[PBEsol] SrMnGe [P4/nmm]: mean density of states in a window of roughly ±0.4 eV centred on E_F = 0.718 states/eV per atom, electron spin polarization in an energy window around E_F = -26.71 %, maximum phonon frequency at Γ (simulation cell) = 281.8 1/cm, largest local magnetic moment (spin contribution) = 2.258 μ_B [experimental value: ordered moment 3.29 μB (powder, for Mn, neutron diffraction)]
[LDA] orthorhombic chromium tetraboride [Immm], [100] axis strained uniaxially by +1.6%: volume per atom = 7.3 Å³/atom [experimental value: unstrained CrB4 (Immm): volume 7.48 Å³/atom (293 K, diffraction)]
[PBEsol] tetragonal EuAgSeF [P4/nmm], [110] axis strained uniaxially by +2% (remark: without LO-TO splitting): highest Γ-point phonon frequency = 275 1/cm
[CHGNet 0.3.0 (machine-learned potential)] trigonal Fe7Al2 [P-3m1], P = 6 GPa (remark: without LO-TO splitting): highest Γ-point phonon frequency = 313 1/cm